Calculated properties

Crystal	Space group	System	Theory	Remark	Theoretical bandgap energy [eV]	experiment
TlRb2Br3	Immm, #71	in the unit cell of K2TlBr3	RS-DDH	-	5.41	-
SnZn2GeN4	Pmn21, #31	+2.25% isotropic strain within the (010) plane	DD-r2SCANH	-	1.71	-
CoNbHfGe2	C2/m, #12	-1% isotropic strain within the (001) plane	r2SCAN	-	0.00	-
CaSrS2O8	R-3, #148	-	MVS	-	7.42	-
MnPbBaO4	Fmm2, #42	in the unit cell of BaCaMnO4	HLE16	-	0.00	-
AlPt4Mg3	I4/mmm, #139	-	SG4	-	0.00	-
SbCl5	P63/mmc	at 1.5 GPa	vdW-DF-cx	-	1.57	-
Sr2Ta2O7	Cmc21	+2% biaxial strain in the (001) plane	HSE06	-	4.29	unstrained Sr2Ta2O7 (Cmcm): band gap 4.5 eV
NbTaSi3C5	P3m1, #156	uniaxial strain ε = -2% along [1-100]	r2SCAN	-	0.00	-
anti-La2O3-type Mg3N2	-	-	HSE12s	-	2.98	Mg3N2 (Ia-3): band gap 2.8 eV
ZnSn2PbTe4	Pmm2, #25	-	LDA	-	0.00	-
Al2Ga2P3As	P3m1	-	TASK	-	2.24	-
PuGa	R-3m	-	PBEsol	not the ground state	0.00	-
AlB2-type TaB2	P6/mmm, #191	-	MVS	-	0.00	band gap 0 eV (metallic, no gap)
SnZnCu2Se4	Pmn21, #31	-	rSCAN	-	0.00	SnZnCu2Se4 (kesterite): band gap 1.0 eV (direct)
AlCu2Hf2SiAs2	P-4m2, #115	-	HSE06	-	0.00	-